r2SCAN meta-GGA run on HfNF (space group P21/m) finished: B_0 = 158 GPa
r2SCAN meta-GGA run on barylite-1O (Be2BaSi2O7) finished: B_0 = 93 GPa
r2SCAN meta-GGA run on Bi2Ga5Zr2Hf (space group I4/mmm) finished: B_0 = 96 GPa
r2SCAN meta-GGA run on scandium oxyfluoride (space group Fddd) finished: B_0 = 101 GPa
r2SCAN meta-GGA run on SmAlO3 (space group R-3c) finished: B_0 = 211 GPa [experiment: SmAlO3 (orthorhombic perovskite, Pnma): bulk modulus 198 GPa (Brillouin scattering)]
r2SCAN meta-GGA run on KP4N7 (space group Pmn21) finished: B_0 = 117 GPa
r2SCAN meta-GGA run on RhOF (space group P21/c) finished: B_0 = 173 GPa